Computed values

* Ba3Pt8Sn (R3m): DFT (r2SCAN) theoretical bandgap 0.00 eV
* BaMgCoF₆ (No. 15): hybrid DFT (HSE06) theoretical bandgap 5.15 eV
* RbCu₂VS₄ (No. 40): hybrid DFT (HSE06) theoretical bandgap 2.15 eV [observed: band gap = 1.45 eV (optical measurement)]
* Rb2KGeBr5 (Cmc21): r2SCAN+rVV10 theoretical bandgap 2.09 eV
* CsCeGeTe3 (Cmcm): r2SCAN+rVV10 theoretical bandgap 0.10 eV
* SrAgScSe3 (P21/m): hybrid DFT (HSE06) theoretical bandgap 1.43 eV
* RbMnTe₂ (No. 119): hybrid DFT (HSE06) theoretical bandgap 0.00 eV
* C₇H₁₅NO₄ (No. 4): r2SCAN+rVV10 theoretical bandgap 5.84 eV
* C₅H₅O₃N (No. 2): hybrid DFT (HSE06) theoretical bandgap 4.56 eV
* TaMo₃ (No. 11): DFT (r2SCAN) theoretical bandgap 0.00 eV
* Na₃AcS₃ (No. 148): hybrid DFT (HSE06) theoretical bandgap 4.00 eV
* ZrFe10B3 (Fm-3m): DFT (r2SCAN) theoretical bandgap 0.00 eV
* NiPaF6 (Fm-3m): hybrid DFT (HSE06) theoretical bandgap 3.28 eV
* ZrTi₂Bi (No. 63): DFT (r2SCAN) theoretical bandgap 0.00 eV
* Ti₄WMn₅ (No. 123): DFT (r2SCAN) theoretical bandgap 0.00 eV
* Rb₂NaZrCl₆ (No. 225): hybrid DFT (HSE06) theoretical bandgap 1.43 eV
* Ca₄PbPo₅ (No. 139): hybrid DFT (HSE06) theoretical bandgap 1.30 eV
* Sr₃TeS₂ (No. 71): hybrid DFT (HSE06) theoretical bandgap 2.64 eV
* ordered LaGaBr₀.₅Cl₀.₅ (No. 156): hybrid DFT (HSE06) theoretical bandgap 0.06 eV
* Ni₂TiGe (No. 194): DFT (r2SCAN) theoretical bandgap 0.00 eV
* Na₂CuAlAs₂ (No. 72): hybrid DFT (HSE06) theoretical bandgap 1.42 eV
* RbCeAgSe₃ (No. 63): hybrid DFT (HSE06) theoretical bandgap 1.58 eV
* Sr₆Fe(CN₂)₂N₃ (No. 18): hybrid DFT (HSE06) theoretical bandgap 1.68 eV
* K2Tl3InBr6 (C2/m): hybrid DFT (HSE06) theoretical bandgap 2.80 eV